compound, space group, system, theory, average volume per atom [Å^3/atom], measured
Nb2VWAl2, C2/m, -, HSE06 hybrid DFT, 15.9, -
ZrNb2Si2C5, R3m, -, PET-OMat-S (machine-learned potential), 13.3, -
MgHgZnS3, P3m1, -, PET-OMAD-S+D3(BJ) (machine-learned potential), 21.6, -
Cd3Mg3Se5Te, P3m1, -, HSE06 hybrid DFT, 28.8, -
Pd, Fm-3m, -1.5% biaxial strain in the (111) plane, DFT (PBEsol), 14.3, unstrained Pd (Fm-3m): volume = 14.71 Å³/atom (diffraction)
Ba3SrGa4Si4, P-6m2, -, PET-OMAD-S (machine-learned potential), 25.2, -
LiInTe2, P-3m1, -, DFT-LDA, 25.3, -
TiSSe, P3m1, -, rVV10, 21.2, -
GaAlP2, P3m1, -, DFT (PBEsol), 20.3, -
Ga2STe2, Imm2, external pressure of 4 GPa, DFT-LDA, 24.7, -
Ti3Zn2In, Cmmm, -, DFT-LDA, 15.6, -
KAgC2, P4/mmm, -, r2SCAN meta-GGA, 23.9, -
Co4HfGa3, Im-3m, -, r2SCAN meta-GGA, 12.6, -
NbRhCo4, F-43m, -, PET-OMat-S (machine-learned potential), 12.4, -
Ta3NbPd4, I4/mmm, -, HSE06 hybrid DFT, 16.0, -
Ga4AlN4Sb, R3m, -, HSE06 hybrid DFT, 14.2, -